BaSrZn2Si2 in P4mm
functional: DFT (PBEsol)
average DOS within approximately ±0.4 eV of the Fermi level: 0.189 states/eV per atom

MnFeCo2Ge2 in Pmc21, 1 + 1 superlattice
functional: DFT-LDA
average DOS within approximately ±0.4 eV of the Fermi level: 0.833 states/eV per atom
spin polarization near EF: -44.97 %
largest atomic spin magnetic moment: 3.044 μB

RbCu2Cl2I in P21/m
functional: r2SCAN meta-GGA
average distance between Rb and its 6 nearest neighbours: 3.349 angstrom

Ta2WMn in P4/mmm
functional: optB88-vdW
remark: doubtful: it includes the strain energy of another functional's geometry
E_f: -0.15 eV/atom

Ge2SeTe, two-dimensional crystal, double layer, 180° relative rotation, Se over a deeper Ge site
functional: DFT-LDA
interlayer binding energy Eb of the two sheets: 0.383 J m-2

Sb in I41/amd
functional: DFT (PBEsol)
theoretical bandgap energy: 0.00 eV
experimental value: Sb (amorphous): band gap = 0.1 eV

CoGe in Pnma
functional: PET-OMat-S (machine-learned potential)
E_f: -0.21 eV/atom

Ca2Mg2TaNbN6 in C2, 1/1 superlattice
functional: PET-MAD-S 1.6 (machine-learned potential)
modulus of rigidity (Hill average): 60.36 GPa
E_VRH: 156.9 GPa
highest phonon frequency at q = 0 for the cell used in the calculation: 806.3 cm-1
Voigt-Reuss-Hill Poisson ratio ν_VRH: 0.300
polycrystalline longitudinal elastic wave velocity vl: 6.628 km/s
isotropic aggregate VS: 3.542 km/s

RhAl2Cu2 in P4/n, 2 + 2 superlattice
functional: MACE-MPA-0 (machine-learned potential)
modulus of rigidity (Hill average): 53.75 GPa
E_VRH: 142.5 GPa
Voigt-Reuss-Hill Poisson ratio ν_VRH: 0.325
polycrystalline longitudinal elastic wave velocity vl: 5.439 km/s
isotropic aggregate VS: 2.769 km/s
Debye temperature from elastic wave velocities: 388.4 K

ZrHfCrSe in Amm2, 1 + 1 superlattice
functional: BEEF-vdW
theoretical bandgap energy: 0.00 eV

HfZrTiAlN in Amm2, 1/1 superlattice
functional: DFT (PBEsol)
cell volume per atom: 15.7 Å^3/atom

D023 TiAl3
functional: r2SCAN+rVV10
cell volume per atom: 15.5 Å^3/atom

MnFePtNi3 in Pmmm, 2/2 superlattice
functional: r2SCAN meta-GGA
total magnetic moment per atom: 1.48 μ_B/atom

Fe3Co3Pt2 in Pmm2, 1/1 superlattice
functional: MS-B86bl
average DOS within approximately ±0.4 eV of the Fermi level: 0.928 states/eV per atom
spin polarization near EF: -58.15 %
largest atomic spin magnetic moment: 2.796 μB

hexagonal MgB2
functional: HSE06 hybrid DFT
cell volume per atom: 9.5 Å^3/atom
experimental value: volume = 9.68 Å³/atom (diffraction)

PtMn2Ni2 in P4/n, 2/2 superlattice
functional: r2SCAN meta-GGA
cell volume per atom: 11.5 Å^3/atom

ZrVCN in Pmma
functional: HSE06 hybrid DFT
cell volume per atom: 10.6 Å^3/atom

ZrCuGeP in P4/nmm
functional: PET-OMAD-S (machine-learned potential)
incompressibility: 132 GPa

Nb2S in P4/nmm
functional: DFT-LDA
average DOS within approximately ±0.4 eV of the Fermi level: 0.598 states/eV per atom

Ag2CuNi in Cmmm, 1/1 superlattice
functional: DFT (PBEsol)
average DOS within approximately ±0.4 eV of the Fermi level: 0.680 states/eV per atom

YPtSiGe in Amm2, 1 + 1 superlattice
functional: PET-OMAD-S (machine-learned potential)
cell volume per atom: 18.4 Å^3/atom

Hg4SrAs2 in R-3m
functional: HSE06 hybrid DFT
remark: doubtful: it includes the strain energy of another functional's geometry
E_f: -0.19 eV/atom

RbKNb2O6 in Amm2, 2 + 2 superlattice
functional: GW (G₀W₀@r2SCAN)
theoretical bandgap energy: 3.93 eV

Co2Cu in I4/mmm
functional: DFT (PBEsol)
density: 9.371 g/cm3
mean NN distance: 2.410 angstrom
cell length a: 2.498 angstrom
lattice parameter c: 10.30 angstrom
average distance between Cu and its 12 nearest neighbours: 2.509 angstrom